DFT results

Formula & Space group & Case & Method & Result & experiment \\
\hline
bcc Fe & No. 229 & - & DFT-LDA & bulk modulus 244 GPa & bulk modulus = 168 GPa \\
ZrWCS & No. 187 & neutral sulfur vacancy (next to 6 W), 32-atom cell & DFT (PBEsol) & mean outward displacement of first-shell atoms from the defect site 0.011 Å; maximum displacement of a host atom from its unrelaxed position 0.094 Å & - \\
Mn-Cu-Zn compound MnCuZn2 & No. 123 & (110) slab, 7.7 Å film & DFT-LDA & net magnetic moment μ 0.8 μB per atom & - \\
BaNb3O6 (barium niobium oxide) & No. 160 & - & DFT (PBE) & calculated VBM–CBM gap 0.0 eV & - \\